With PBE, we obtain for bismuth substituting for mercury (Bi_Hg) in CdHgTe2 (P-4m2, No. 115) (1 in 8) a theoretical largest eigenvalue gap in the neighborhood of the Fermi level of 0.361 eV and a theoretical occupied-unoccupied gap of 0.000 eV.
With PBE, we obtain for a (110) surface slab of sodium telluride (about 8 Å thick, with Ag for the outermost Na) a mean NN distance of 2.906 Å, a thickness between the outermost atoms of 5.067 Å and a separation between a replacement atom and the closest atom in the rest of the thin film of 2.892 Å.
With SevenNet-0+D3(BJ) (machine-learned potential), we obtain for the (110) surface of zinc-blende AlAs (F-43m) (10.1 Å film) a surface formation energy of 0.9 J m⁻².
Calculations on the (010) surface of FeNiF4 (Cmmm) (10.1 Å film) with PBEsol yield a work function φ of 5.3 eV.
In the lab, undoped GeO2 (rutile, P42/mnm) shows a band gap of 4.68 eV (10 K, optical absorption). Calculations on nitrogen substituting for oxygen (N_O) in tetragonal germanium oxide (1 in 16) with PBE yield a theoretical largest eigenvalue gap in the neighborhood of the Fermi level of 0.788 eV and a theoretical occupied-unoccupied gap of 0.788 eV.
With revPBE, we obtain for neutral interstitial nitrogen (N_i) in NbW2CN2 (C2, No. 5) (24-atom cell, from the pure elements) (remark: doubtful: it includes the strain energy of another functional's geometry) an energy of formation of 5.3 eV.
With rev-vdW-DF2, we obtain for SnMgTiTe4 (R3m, No. 160) a DOS within ~0.2 eV of E_F of 0.519 states/eV per atom, a spin polarization near E_F of 54.89 % and a largest local spin magnetic moment μ_spin of 0.390 μ_B.
Calculations on a molybdenum substitutional (Mo_Ti) in alpha-titanium (P63/mmc, No. 194) (under +1.6% of biaxial strain in the (0001) plane, 1 in 36) with PBEsol yield a lattice parameter a of 2.943 Å, a unit cell dimension c of 4.526 Å, an average bond length at the dopant site (12 nearest neighbors) of 2.871 Å and a ΔV/V (per-atom volumes) of -0.184 %.
With HSE06@PBE, we obtain for the (0 0 1) GeSi3O8 surface (Immm, No. 71) (9.1 Å film) an E_vac − E_VBM of 8.8 eV.
Calculations on TaMoSSe3 (P3m1, No. 156) (under +1% of biaxial strain in the (0001) plane) with PBE+D3(BJ) (remark: doubtful) yield a DOS within ~0.4 eV of E_F of 0.375 states/eV per atom.
Calculations on a sheet of MgCdCl4 (C2/m) (2 layers) with PBEsol+D3 yield a cleaving energy of 0.3 J m⁻².
With PBE, we obtain for the (10-10) AlCu surface (R-3m, No. 166) (4.0 Å film) a DOS within ~0.2 eV of E_F of 0.466 states/eV per atom.
Calculations on MgFe2SnO6 (R3, No. 146) with PBEsol yield a lattice parameter a of 5.141 Å and a unit cell dimension c of 13.81 Å.
Calculations on a neutral Li interstitial in Ge2Si3C3Sn2 (P3m1) (30-atom cell, from the pure elements) with PW91 (remark: doubtful: it includes the strain energy of another functional's geometry) yield an energy of formation of 0.8 eV.
Calculations on a neutral C interstitial in 2H-SiC (P63mc) (36-atom cell) with PBEsol yield a maximum atomic displacement in the host lattice of 0.633 Å.
Calculations on the (11-20) InGaSb2 surface (P3m1, No. 156) (4.5 Å film) with HSE03 yield an electron affinity χ of 3.6 eV.
With LDA, we obtain for an ultrathin sheet of germanane (germanium monohydride) (P-3m1, No. 164) (3 layers) a cleaving energy of 0.2 J m⁻².
Calculations on the neutral molybdenum vacancy (V_Mo) in WMoSeTe3 (P3m1, No. 156) (24-atom cell, from the pure elements) with PET-OMAD-S (machine-learned potential) (remark: doubtful: it includes the strain energy of another functional's geometry) yield an energy of formation of 3.3 eV.
Calculations on YScTa2O8 (P2, No. 3) with SevenNet-l3i5 (machine-learned potential) yield a formation enthalpy of -3.2 eV atom⁻¹.
Calculations on Hf2PbSi3N8 (C2, No. 5) with PBEsol yield a theoretical density of 7.622 g/cm3, a mean NN distance of 1.807 Å, a lattice parameter a of 9.122 Å, a unit cell dimension b of 7.629 Å, a unit cell dimension c of 6.467 Å and a β (conventional cell) of 132.6 degrees.
With PBE, we obtain for a neutral Si-on-Ti antisite (site 1 of 3) in NbTi3Si4 (Pmmm) (32-atom cell) a DOS within ~0.4 eV of E_F of 0.564 states/eV per atom.
With PBE, we obtain for Ga5AlP3Sb3 (P3m1, No. 156) a lattice parameter a of 4.128 Å and a unit cell dimension c of 20.46 Å.
Measurements on Au2O3 (Fdd2) find a = 10.52, b = 12.827, c = 3.838 Å (diffraction, on the paper's own axes). With PBE, we obtain for Au2O3 (Fdd2) a lattice parameter a of 10.60 Å, a unit cell dimension b of 12.99 Å and a unit cell dimension c of 4.058 Å.
With r²SCAN, we obtain for the neutral hafnium vacancy (V_Hf) in rutile hafnium dioxide (P42/mnm, No. 136) (24-atom cell) a mean radial displacement of the defect's first coordination shell (positive outward) of 0.167 Å and a maximum atomic displacement in the host lattice of 0.175 Å.